BeSiCSe, sheet by PBE -> calculated lowest direct band-gap energy E<sub>dir</sub> 1.861 eV
HfZrSi2Se8 (C222) by r2SCAN -> calculated lowest direct band-gap energy E<sub>dir</sub> 0.764 eV
B<sub>5</sub>N<sub>2</sub>P<sub>2</sub>As (Cm) by LAK -> calculated lowest direct band-gap energy E<sub>dir</sub> 0.738 eV
Na<sub>2</sub>Sr<sub>2</sub>CS (P-6), +3% uniaxial strain along [0001] by PBEsol (remark: doubtful: the gap is so narrow that the bands may be crossed or inverted) -> calculated lowest direct band-gap energy E<sub>dir</sub> 0.029 eV
HfSn<sub>2</sub>S<sub>6</sub> (C2/m), at 1.5 GPa by rev-vdW-DF2 (remark: doubtful: the gap is so narrow that the bands may be crossed or inverted) -> calculated lowest direct band-gap energy E<sub>dir</sub> 0.399 eV
Ga4Cl7 (R-3m), at 6 GPa by PBEsol -> calculated lowest direct band-gap energy E<sub>dir</sub> 2.829 eV
La<sub>2</sub>YNbO<sub>7</sub> (Ama2) by HSE06@PBE -> calculated lowest direct band-gap energy E<sub>dir</sub> 4.920 eV
Na6SbBi (P-6m2) by PBEsol (remark: doubtful: the gap is so narrow that the bands may be crossed or inverted) -> calculated lowest direct band-gap energy E<sub>dir</sub> 0.047 eV
La2Y3LuO9 (Cm) by PBE -> calculated lowest direct band-gap energy E<sub>dir</sub> 3.773 eV
GaTe, free-standing 2D crystal by HSE06@PBE -> calculated lowest direct band-gap energy E<sub>dir</sub> 2.518 eV
thortveitite-type In<sub>2</sub>Si<sub>2</sub>O<sub>7</sub>, +2% biaxial strain in the (001) plane by HSE06@PBE -> calculated lowest direct band-gap energy E<sub>dir</sub> 4.518 eV
GaAlO<sub>3</sub> (R32), +0.5% biaxial strain in the (0001) plane by r2SCAN -> calculated lowest direct band-gap energy E<sub>dir</sub> 4.862 eV; vs experiment: GaAlO3 (alloy, R-3c): band gap 6.45 eV (film, XPS energy-loss onset)
tetragonal NaNbO<sub>3</sub> (P4/mbm) by HSE06@PBE -> calculated lowest direct band-gap energy E<sub>dir</sub> 3.932 eV; vs experiment: NaNbO3 (Pbcm): smallest direct gap 4.45 eV (295 K, spectroscopic ellipsometry)
HfTiO<sub>4</sub> (P-4m2) by WC -> calculated lowest direct band-gap energy E<sub>dir</sub> 2.386 eV
rorisite (CaFCl) (P4/nmm) by PW91 -> calculated lowest direct band-gap energy E<sub>dir</sub> 5.663 eV
CsCNS (Pnma), +2.4% shear strain between [010] and [001] by HSE06@PBE -> calculated lowest direct band-gap energy E<sub>dir</sub> 5.367 eV